Computed values

Compound & Symmetry & Case & experimental value & Theory & Remark & Result \\
\hline
Cr1 Rb1 Se2 & R$\bar{3}$m & - & - & PET-OMat-S (machine-learned potential) & - & lowest Γ-point phonon frequency excluding acoustic modes (imaginary reported as negative) 69.26 1/cm \\
Cd2STe & I-42d & - & - & DD-RSH-CAM & - & calculated VBM–CBM gap 1.68 eV \\
B2 Fe5 Hf1 & Immm & - & - & PET-OMat-S (machine-learned potential) & without LO-TO splitting & maximum zone-center phonon frequency (no LO-TO splitting) 548 1/cm \\
Sb2S2Se & Immm & - & Sb2S2Se (alloy, Pnma): band gap 1.42 eV (film, optical transmission) & PBE0 & doubtful & calculated E$_{g}$^dir 0.864 eV; median photon energy hν for optical transitions 2.837 eV \\
P1 Sc1 & P6$_{3}$/mmc & - & - & PET-OMat-S (machine-learned potential) & - & B$_{0}$ 96 GPa \\
Co3 Nb2 Zn2 & R$\bar{3}$m & FM ordering & - & PBEsol & - & elastic tensor component C$_{12}$ 142.2 GPa; elastic tensor component C$_{13}$ 102.4 GPa; elastic tensor component C$_{33}$ 260.1 GPa; elastic tensor component C$_{44}$ 23.35 GPa; polycrystalline Poisson's ratio ν (Hill average) 0.382; longitudinal wave speed c$_{L}$ in a polycrystal 5.134 km s⁻¹ \\
Nb4Zn & Fmmm & - & - & MACE-MPA-0 (machine-learned potential) & - & lowest Γ-point phonon frequency excluding acoustic modes (imaginary reported as negative) 62.08 1/cm \\
C3 Hf2 N4 Zr5 & R3m & - & - & r2SCAN & - & density of states N(E) averaged over approximately E$_{F}$ ± 0.4 eV 0.233 states/eV per atom \\
Na$_{2}$FeC$_{5}$N$_{6}$H$_{4}$O$_{3}$ & Pnnm & biaxially strained by -3% in the (001) plane, cell otherwise fixed & - & HSE06 & - & average electron effective mass 8.87 m₀ \\
Pt3In2 & P63/mmc & +5.4% shear strain between [0001] and [11-20] & unstrained Pt3In2 (P63/mmc): band gap 0 eV (a metal, no gap) & OFR2 & - & calculated VBM–CBM gap 0.00 eV \\
S4 Ta1 V1 & P$\bar{1}$ & - & - & PBEsol & - & heat of formation -0.94 eV/atom \\
Au2 Bi1 Sr2 & Immm & - & - & MACE-MPA-0 (machine-learned potential) & doubtful: it relaxed to a cell whose proportions differ from the given one's by over 8% & θ$_{D}$ from elastic constants 145.1 K \\